* orthorhombic Pd2V (#71): PBEsol ρ 10.53 g/cc, average nearest-neighbor distance 2.663 Å, lattice parameter along the a axis 2.701 Å, b lattice parameter 3.758 Å, unit cell dimension c 8.197 Å, average Pd-site bond length (12 nearest neighbors) 2.700 Å; vs lab value: a = 2.75, b = 3.751, c = 8.25 Å (diffraction, on the paper's own axes)
* orthorhombic cuprous iodide (#63): r2SCAN ρ 6.265 g/cc, average nearest-neighbor distance 2.693 Å, lattice parameter along the a axis 3.809 Å, b lattice parameter 13.72 Å, unit cell dimension c 3.862 Å, average Cu-site bond length (7 nearest neighbors) 2.810 Å; vs lab value: CuI (zincblende, F-43m): density = 5.667 g/cm³
* body-centered cubic elemental sodium, ε_biax = +0.5% in the (110) plane: PBEsol ρ 1.047 g/cc, strain component in the direction normal to (110) -0.618 %; vs lab value: unstrained Na (β, bcc, Im-3m): density = 0.97 g/cm³ (293 K)
* fcc palladium, uniaxial strain ε = +1.2% along [001]: PBEsol ρ 12.13 g/cc, average nearest-neighbor distance 2.726 Å, min. Pd–1NN distance 2.726 Å, longest Pd–neighbour distance in the first coordination sphere 2.749 Å, strain averaged over the two transverse directions -0.490 %; vs lab value: unstrained Pd (Fm-3m): density = 12.023 g/cm³ (296 K, annealed)
* cubic Ba4Se3S (#221): PBEsol ρ 4.930 g/cc, average nearest-neighbor distance 3.254 Å, lattice parameter along the a axis 6.508 Å, average bond length from S to its 6 closest atoms 3.254 Å, average bond length from Se to its 6 closest atoms 3.254 Å
* hexagonal MoTa2N3 (#187): PBEsol ρ 13.27 g/cc, average nearest-neighbor distance 2.197 Å, lattice parameter along the a axis 2.910 Å, unit cell dimension c 8.532 Å, average Mo-site bond length (6 nearest neighbors) 2.191 Å
* body-centered cubic columbium: PBEsol ρ 8.842 g/cc, average nearest-neighbor distance 2.830 Å, lattice parameter along the a axis 3.268 Å, average Nb-site bond length (8 nearest neighbors) 2.830 Å; vs lab value: density = 8.56 g/cm³ (bcc), a = 3.294 Å (bcc, 293 K, X-ray diffraction)
* orthorhombic TaWC2 (#25): PBEsol ρ 14.98 g/cc, average nearest-neighbor distance 2.203 Å, lattice parameter along the a axis 2.845 Å, b lattice parameter 2.960 Å, unit cell dimension c 5.119 Å, average Ta-site bond length (6 nearest neighbors) 2.244 Å
* C (Fd-3m), -0.8% biaxial strain in the (001) plane: PBEsol ρ 3.613 g/cc, average nearest-neighbor distance 1.531 Å, min. C–1NN distance 1.531 Å, longest C–neighbour distance in the first coordination sphere 1.531 Å, strain component in the direction normal to (001) 0.212 %; vs lab value: unstrained C (diamond, Fd-3m): density = 3.5 g/cm³ (300 K)
* 3C-SiC (F-43m), +1% uniaxial strain along [001]: PBEsol ρ 3.206 g/cc, average nearest-neighbor distance 1.889 Å, min. Si–1NN distance 1.889 Å, longest Si–neighbour distance in the first coordination sphere 1.889 Å, strain averaged over the two transverse directions -0.254 %; vs lab value: unstrained SiC (3C, F-43m): density = 3.211 g/cm³
* SnGe4Pb (I-4m2): r2SCAN ρ 6.151 g/cc, average nearest-neighbor distance 2.573 Å, lattice parameter along the a axis 4.262 Å, unit cell dimension c 18.33 Å, average Pb-site bond length (4 nearest neighbors) 2.703 Å
* cubic W3Mo (#225): PBEsol ρ 17.20 g/cc, average nearest-neighbor distance 2.728 Å, lattice parameter along the a axis 6.300 Å, average bond length from Mo to its 8 closest atoms 2.728 Å, average bond length from W to its 8 closest atoms 2.728 Å
* tetragonal Zn3Ni (#123): PBEsol ρ 8.327 g/cc, average nearest-neighbor distance 2.512 Å, lattice parameter along the a axis 2.803 Å, unit cell dimension c 6.468 Å, average Zn-site bond length (12 nearest neighbors) 2.663 Å
* hexagonal close-packed strontium: PBEsol ρ 2.777 g/cc, average nearest-neighbor distance 4.195 Å, lattice parameter along the a axis 4.195 Å, unit cell dimension c 6.876 Å, average Sr-site bond length (12 nearest neighbors) 4.200 Å; vs lab value: density = 2.55 g/cm³ (hcp, 521 K, X-ray), a = 4.32, c = 7.06 Å (β (hcp), high-temperature phase)
* L12 Au3Ag (Pm-3m): PBEsol ρ 17.18 g/cc, average nearest-neighbor distance 2.880 Å, lattice parameter along the a axis 4.073 Å, average Ag-site bond length (12 nearest neighbors) 2.880 Å
* PdAl (P213): PBEsol ρ 7.765 g/cc, average nearest-neighbor distance 2.547 Å, lattice parameter along the a axis 4.850 Å, average Pd-site bond length (7 nearest neighbors) 2.598 Å; vs lab value: a = 4.867 Å (FeSi type (B20), high-temperature phase); PdAl (rhombohedral, R-3): density = 7.75 g/cm³ (298 K, X-ray density, X-ray diffraction)
* L21 GaNi2Hf: PBEsol ρ 11.28 g/cc, average nearest-neighbor distance 2.595 Å, lattice parameter along the a axis 5.994 Å, average Hf-site bond length (8 nearest neighbors) 2.595 Å; vs lab value: a = 6.045 Å (diffraction)
* L10 PtPd: PBEsol ρ 17.00 g/cc, average nearest-neighbor distance 2.749 Å, average bond length from Pd to its 12 closest atoms 2.751 Å, average bond length from Pt to its 12 closest atoms 2.751 Å
* orthorhombic HInO2 (#31): PBEsol ρ 6.232 g/cc, average nearest-neighbor distance 1.432 Å, lattice parameter along the a axis 3.284 Å, b lattice parameter 4.542 Å, unit cell dimension c 5.281 Å, average In-site bond length (6 nearest neighbors) 2.184 Å; vs lab value: density = 6.25 g/cm³ (X-ray density), a = 3.27, b = 4.56, c = 5.26 Å (diffraction, on the paper's own axes)
* rhombohedral Sn2Ni3P2 (#166): PBEsol ρ 7.450 g/cc, average nearest-neighbor distance 2.342 Å, lattice parameter along the a axis 5.225 Å, unit cell dimension c 13.45 Å, average P-site bond length (3 nearest neighbors) 2.216 Å
* hexagonal Ga2Re (#194): r2SCAN ρ 11.26 g/cc, average nearest-neighbor distance 2.493 Å, lattice parameter along the a axis 3.506 Å, unit cell dimension c 9.023 Å, average Ga-site bond length (3 nearest neighbors) 2.464 Å
* trigonal Al2Mo3TiC2 (#156): PBEsol ρ 6.559 g/cc, average nearest-neighbor distance 2.259 Å, lattice parameter along the a axis 3.001 Å, unit cell dimension c 13.43 Å, average Mo-site bond length (3 nearest neighbors) 2.102 Å
* cubic GaIrLi2 (#216): PBEsol ρ 8.829 g/cc, average nearest-neighbor distance 2.564 Å, lattice parameter along the a axis 5.920 Å, average Ir-site bond length (8 nearest neighbors) 2.564 Å
* cubic Cd4S3Se (#215): PBEsol ρ 5.060 g/cc, average nearest-neighbor distance 2.544 Å, lattice parameter along the a axis 5.897 Å, average Cd-site bond length (4 nearest neighbors) 2.554 Å